First-principles data

formula; symmetry; case; measured; functional; remark; result
D019 MoCo3; -; (10-10) facet, 8.8 Å film; -; GGA-PBE; -; work function φ 4.6 eV
B2 TiFe; -; (110) facet, 10.3 Å film; -; EAM (force field); -; surface energy σ 1.8 J/m2
ZnBi2SnO6; R3; As substituting for Bi (site 2 of 2), 1 in 8; -; GGA-PBEsol; -; "lattice constant a 5.700 Å; lattice parameter c 14.36 Å; mean distance between the dopant and its 6 nearest neighbours 2.296 Å; volume change per atom 0.688 %"
Hg3Zn2CdS3Se3; No. 157; (10-10) facet, 6.2 Å film; -; r²SCAN+rVV10; -; E_vac − E_VBM 6.2 eV
beta-W; -; -; -; GGA-PBE; doubtful; N(E) within ~0.2 eV of E_F 0.294 states/eV per atom
Pb3SSeTe; No. 156; Se_Pb^{×} defect (next to 3 S and 3 Se), 24-atom cell, from the pure elements; -; PET-OMat-S (machine-learned potential); -; defect formation energy 2.2 eV
cubic diamond (C); -; (111) facet, 8.2 Å film, hydrogen-capped; -; DFT-LDA; -; E_vac − E_VBM 3.9 eV
SnSi2 (tin silicide); No. 119; -; -; GLLB-SC; -; calculated E_gap 0.6 eV
Ga4P2AsSb; No. 160; (11-20) facet, 6.1 Å film; -; GGA-PBE; -; E_vac − E_VBM 5.1 eV
Sn5Ge2Si5; No. 25; Ga_Si defect (site 4 of 5), 1 in 10; -; PET-MAD-S 1.6 (machine-learned potential); -; substitution energy -0.2 eV
diamond cubic Si; Fd-3m; -; -; PET-OMAD-S (machine-learned potential); -; highest zone-center phonon frequency of the computed cell 506.0 cm⁻¹
LaB5P; P4mm; (110) surface, 11.9 Å film; -; PET-OMat-S (machine-learned potential); doubtful: the cells may differ in a second way, such as a distortion that only some of them made, so their differences needn't come from the stated change; surface energy σ 1.2 J/m2
HfSSe; Cm; sheet, 1 layer; -; r2SCAN meta-GGA; -; EA 5.0 eV
WSi2 (tungsten silicide); -; (0001) slab, about 9 Å thick; -; GGA-PBEsol; -; "lattice constant a 4.583 Å; b-axis length 7.937 Å; mean NN distance 2.485 Å; height difference Δz between the highest and lowest atoms 6.739 Å"
akimotoite (MgSiO3); No. 148; (10-11) facet, 7.8 Å film; -; PBE+D3(BJ); doubtful: it includes the strain energy of another functional's geometry; surface energy σ 2.1 J/m2
KRbSn2O3 (potassium rubidium tin oxide); No. 166; In_Sn defect, 1 in 8; -; PBEsol+D3; doubtful: it includes the strain energy of another functional's geometry; substitution energy 1.0 eV
rhombohedral Bi2Se3; No. 166; -; volume = 28.38 Å³/atom (diffraction); PET-OMat-S+D3(BJ) (machine-learned potential); -; volume per atom 28 Å³/atom
C15 MgZn2; Fd-3m; neutral Mg vacancy, 24-atom cell; -; PW91; doubtful; N(E) within ~0.4 eV of E_F 0.287 states/eV per atom
ZrGa3; C2/m; neutral B interstitial, 32-atom cell; -; r2SCAN meta-GGA; -; N(E) within ~0.4 eV of E_F 0.273 states/eV per atom
HfSnGe2O8; No. 82; -; -; GGA-PBEsol; -; enthalpy of formation -2.2 eV per atom
zinc-blende InP; No. 216; (110) facet, 12.5 Å film; surface energy = 0.86 J/m² (single crystal, (110) face, indentation bend fracture); GGA-PBEsol; -; surface energy σ 0.7 J/m2
AuCuSn2 intermetallic; No. 164; -; -; DFT-LDA; -; "N(E) within ~0.2 eV of E_F 0.339 states/eV per atom; avg. Fermi velocity v_F 11.41 10⁵ m/s"
PbSiGe2; No. 160; -; -; GGA-PBE; -; "lattice constant a 4.228 Å; lattice parameter c 21.18 Å; crystal density 5.781 g/cc; mean NN distance 2.516 Å; shortest interatomic distance 2.412 Å"
ZrTiO4 (zirconium titanium oxide); No. 51; Nb_Ti defect, 25% Nb; -; r2SCAN meta-GGA; doubtful; "total spin magnetic moment of the cell 0.250 μ_B; maximum atom-resolved spin moment 0.294 μ_B"